Computed values

DFT-r2SCAN gives K2Pt [I4/mcm, no. 140] a volume of 31.7 Å³ per atom. Measurements on MoO3 (Pnma) find a volume of 12.68 Å³/atom (diffraction). DFT-r2SCAN predicts that MoO3 [Pmc21, no. 26] has a volume of 13.7 Å³ per atom. DFT-PBEsol predicts that LuGa2 [P6/mmm, no. 191] has a volume of 18.4 Å³ per atom. r²SCAN+rVV10 predicts that Rb8Ge3S8 [Cm] has a volume of 31.6 Å³ per atom. DFT-r2SCAN gives Pb2WO5 [Cc, no. 9] a volume of 15.2 Å³ per atom. DFT-HSE06 predicts that AlBN2 [Pmc21, no. 26] has a volume of 8.0 Å³ per atom. DFT-PBEsol predicts that MgPdZn [P4/nmm] has a volume of 16.4 Å³ per atom. r²SCAN+rVV10 predicts that RbClF [I4/mmm, no. 139] has a volume of 23.9 Å³ per atom. When PdSn (Pnma) is measured, the volume is 18.74 Å³/atom (diffraction). DFT-r2SCAN predicts that MnP-type PdSn has a volume of 19.5 Å³ per atom. DFT-PBEsol gives GeSb2O5 [C2/c] a volume of 17.8 Å³ per atom. In the lab, ZrGa2 (Cmmm) shows a volume of 17.69 Å³/atom (diffraction). DFT-r2SCAN predicts that ZrGa2 [Cmmm, no. 65] has a volume of 17.7 Å³ per atom. DFT-r2SCAN gives ZrNF [R-3m, no. 166] a volume of 11.8 Å³ per atom.